Within HSE06@PBE, SnGe2SeTe2 (P3m1) is found to have a calculated minimum direct band gap of 0.786 eV. Ca1 Ga1 N1 (P4/nmm) was studied in PBEsol (remark: doubtful), where its near-Fermi-level density of states (DOS, window half-width ≈ 0.4 eV) equals 0.142 states/eV per atom. A neutral Al vacancy defect (site 2 of 2) in Al3 B8 Mg1 (P6/mmm) (supercell size: 48 atoms) was studied in PBE, where its near-Fermi-level density of states (DOS, window half-width ≈ 0.4 eV) equals 0.112 states/eV per atom. Al1 Ga1 O6 Zn3 (R3m) was studied in PBEsol, where its calculated widest gap in the density of states around EF equals 1.117 eV and its calculated energy of the lowest unoccupied state relative to the highest occupied state equals 1.117 eV. Within PBE, Ge1 Si1 Ti1 (F222) (remark: doubtful: it includes the strain energy of another functional's geometry) is found to have a formation energy of -0.44 eV atom⁻¹. delta-dinickel silicide was studied in MACE-MPA-0 (machine-learned potential), where its cell volume per atom equals 11.0 Å³/atom. In experiments on it, the volume is 10.87 Å³/atom (diffraction). C1 Ge2 Si1 (P-4m2) was studied in PBE, where its near-Fermi-level density of states (DOS, window half-width ≈ 0.4 eV) equals 0.057 states/eV per atom. Within PBE, Ba1 Ca1 Mg2 Zn2 (Amm2) is found to have a calculated bandgap energy of 0.00 eV. Within r²SCAN, ordered Ti0.5Zr0.5N (P4/mmm) is found to have a calculated bandgap energy of 0.00 eV. The (110) surface of InGaSe2 (P4/mmm) (11.3 Å film) was studied in PBEsol, where its average nearest-neighbor distance equals 2.748 angstrom, its height difference between the highest and lowest nuclei in the film equals 8.918 angstrom and its shortest interatomic distance equals 2.661 angstrom. Within PBEsol, Cd1 O4 Sn1 Zn1 (Pmma) is found to have a unit-cell edge length a of 6.168 angstrom, a b-axis length of 3.268 angstrom, a lattice constant c of 8.950 angstrom, a density of 6.636 g/cm³, an average nearest-neighbor distance of 2.033 angstrom and a mean bond length at the Sn site for 6-fold coordination of 2.114 angstrom. Within PBE, an O-on-N substitution (site 5 of 6) in Hf1 N6 Ti2 Zr3 (Amm2) (dopant: O, 16.7%) is found to have a near-Fermi-level density of states (DOS, window half-width ≈ 0.4 eV) of 0.393 states/eV per atom.